Simulation summary

With HSE03, we obtain for LuSc3Nb4Si4 [I4mm] a DOS near EF (about ±0.4 eV) of 0.662 states/eV per atom. With GGA-PBEsol, we obtain for K substituting for Ba in NaBa4B3N6 [Im-3m] (1 in 16) (remark: doubtful: the moment doesn't fit the electron count, so bands are partly filled on this k-mesh) a total spin moment per cell of 0.558 μ_B and a largest atomic spin magnetic moment of 0.013 μ_B. Calculations on GaNi₅FeMn [Amm2] with r²SCAN (remark: doubtful) yield an arithmetic mean of the Voigt and Reuss shear moduli of 67.42 GPa, an isotropic Young's modulus in the Voigt–Reuss–Hill (VRH) scheme of 179.8 GPa, a largest normal-mode wavenumber at the simulation cell's Brillouin-zone center of 313.6 cm⁻¹, a ΔH_mix relative to MnFe₆Ga (P6̄m2) and MnNi₆Ga (P6̄m2) of -11.33 meV per atom, a VRH Poisson's ratio of 0.333 and a longitudinal sound speed in the polycrystalline material of 5.609 km/s. With HSE, we obtain for a neutral P-on-Al antisite (site 2 of 4) in Al4PAs3 [Pmn21] (32-atom cell, from the pure elements) (remark: doubtful: it includes the strain energy of another functional's geometry) an E_form of 3.24 eV. Calculations on the point defect Ca_{Ba} in barium hexaboride [Pm3̄m] (1 out of 8) with HSE yield a calculated maximum gap around the Fermi energy of 0.363 eV and a calculated ε(lowest unoccupied) − ε(highest occupied) of 0.363 eV. With HISS, we obtain for the (110) face of silver astatide [F4̄3m] (t_film = 9.4 Å) a calculated electronic band gap of 2.52 eV. Calculations on BaSrZn2Sn2 [P-3m1] with r²SCAN yield a DOS near EF (about ±0.4 eV) of 0.246 states/eV per atom. Calculations on SnZn₃Pd₄La₄ [Pm] with HSE yield an E_form of -0.87 eV per atom. With LDA, we obtain for a sheet of HfSnS4 [P21/m] (1 layer) an electron affinity of 5.51 eV. With r2SCAN+rVV10, we obtain for the (010) surface of Pb3CdSeTe3 [Amm2] (22.0 Å film) (remark: doubtful: the cell's symmetry or starting geometry may have kept it from a lower structure) an electron affinity of 4.42 eV. With sX-LDA, we obtain for Au₂AgK₃As₂ [C2/m] (remark: doubtful) an average electron effective mass of 0.35 m_e. With HSE, we obtain for Cu3PS4 [Pmn21] a unit cell dimension a of 7.294 Å, a unit-cell parameter b of 6.347 Å and a lattice constant c of 6.082 Å. In experiments on Cu3PS4 (Pmn21), a = 7.289, b = 6.334, c = 6.083 Å (single crystal, 296 K, single-crystal XRD, on the paper's own axes).